Simulation summary

- 10H-zinc(II) sulfide, uniaxially strained by -0.5% along [112̄0]: PBE0@PBE calculated smallest direct gap 4.080 eV [observed: unstrained ZnS (zinc blende, F-43m): band gap 3.7 eV]
- monoclinic In₂GeSiO₇ (Cm), (001) plane strained biaxially by +1.5%: DFT-PBE calculated smallest direct gap 2.097 eV
- tetragonal ordered CdS₀.₅Se₀.₅ (P4/mmm), uniaxially strained by +1.6% along [001]: HSEsol calculated smallest direct gap 1.420 eV
- tetragonal ordered Hf₀.₅Zr₀.₅O₂ (P4̄m2), uniaxially strained by +3.6% along [001]: HSE06@PBE calculated smallest direct gap 6.481 eV
- rhombohedral boron carbide (R3̄m): DFT-HSE06 calculated smallest direct gap 2.527 eV [observed: band gap 2.09 eV (boron carbide, exact stoichiometry not stated; later revised value)]
- tetragonal ordered Ge₀.₅Sn₀.₅O (P4/nmm): DFT (LDA) calculated smallest direct gap 0.748 eV
- tetragonal ordered Hf₀.₅Ti₀.₅SiO₄ (I4̄m2): DFT-HSE06 calculated smallest direct gap 4.185 eV
- orthorhombic Cd₃SeTe₂ (Imm2), (010) plane strained biaxially by -1.5%: DFT-PBEsol calculated smallest direct gap 0.461 eV
- tetragonal YBiV₂O₈ (I4̄m2), (110) plane strained biaxially by +3%: DFT-PBE calculated smallest direct gap 2.945 eV [observed: unstrained Bi0.5Y0.5VO4 (alloy, I41/amd): band gap 2.7 eV (diffuse reflectance onset)]
- orthorhombic Li₂HOCl (Pnma): WC calculated smallest direct gap 5.227 eV
- InGaAlAs3 (Imm2): DFT-PBEsol calculated smallest direct gap 0.434 eV
- hexagonal gallium(III) nitride, (0001) plane strained biaxially by +1.5%: GW (G0W0 from PBE) calculated smallest direct gap 2.309 eV [observed: unstrained GaN (wurtzite, P63mc): band gap 3.4 eV (optical)]
- tetragonal ordered Ba₀.₅Sr₀.₅ZrO₃ (P4/mmm), (110) plane strained biaxially by -2.4%: HSE06@PBE calculated smallest direct gap 5.240 eV
- orthorhombic germanium monoselenide: r2SCAN+rVV10 calculated smallest direct gap 1.192 eV [observed: smallest direct gap 1.21 eV (orthorhombic layered, 300 K, photoreflectance)]
- orthorhombic SrPbPI (Pmm2): PBE+D3 (remark: doubtful: the gap is so narrow that the bands may be crossed or inverted) calculated smallest direct gap 1.116 eV
- NaBiF2Br2 (P4mm): PBE+D4 calculated smallest direct gap 1.546 eV
- hexagonal perovskite cesium magnesium trichloride, (0001) plane strained biaxially by -3%: DFT-HSE06 calculated smallest direct gap 6.653 eV [observed: unstrained CsMgCl3 (P63/mmc): band gap 8.5 eV]
- LaLuAl2O6 (P4/mmm): DFT-PBEsol calculated smallest direct gap 3.572 eV
- hexagonal ordered Ge₁.₅Si₁.₅N₄ (P6̄), (0001) plane strained biaxially by +2%: HSE06@PBE calculated smallest direct gap 4.263 eV
- cubic lithium tantalate (LiTaO₃) (Pm3̄m): GW (G0W0 from PBE) calculated smallest direct gap 4.575 eV [observed: LiTaO3 (R3c): smallest direct gap 4.9 eV (298 K)]
- Ca2HfZrO6 (P4/mmm): DFT (LDA) calculated smallest direct gap 3.628 eV
- xenotime-type scandium orthophosphate, +1.5% [110] uniaxial strain, lateral dimensions fixed: DFT-PBE calculated smallest direct gap 4.842 eV
- rhombohedral Tl₃SbS₃ (R3m), uniaxially strained by +0.75% along [112̄0]: HSE06@PBE calculated smallest direct gap 1.772 eV
- monoclinic Sc₂ZnSiO₆ (P2₁/c), strained +2.25% in shear between [100] and [010]: DFT (LDA) calculated smallest direct gap 4.300 eV
- ordered Sn₀.₅Ge₀.₅SSe, two-dimensional structure: DFT-PBE calculated smallest direct gap 0.403 eV
- trigonal PbCdSSe (P3m1), constrained to the PbZnSSe lattice: GLLB-SC calculated smallest direct gap 0.819 eV
- tetragonal ordered Hf₀.₂₅Ti₀.₂₅Zr₀.₅O₂ (I4̄2m), (110) plane strained biaxially by +1.5%: GW (G0W0 from PBE) calculated smallest direct gap 5.363 eV
- monoclinic ordered PbZr₀.₅Ti₀.₅O₃ (P2₁/c): mBJ calculated smallest direct gap 1.992 eV
- WMoS4 (P-6m2): PBE0 calculated smallest direct gap 2.875 eV [observed: WMoS4 (alloy, P63/mmc): smallest direct gap 1.85 eV (photoluminescence)]
- hexagonal MoCrS₄ (P6̄m2): optB86b-vdW calculated smallest direct gap 0.631 eV
- tetragonal ordered AlP₀.₅As₀.₅ (P4̄m2): PBE0 calculated smallest direct gap 2.940 eV
- trigonal Na₂PdC₂ (P3̄m1), +2% biaxial strain parallel to (0001), zero out-of-plane strain: HSE06@PBE calculated smallest direct gap 1.697 eV [observed: unstrained Na2PdC2 (P-3m1): smallest direct gap 2.09 eV (powder, diffuse reflectance)]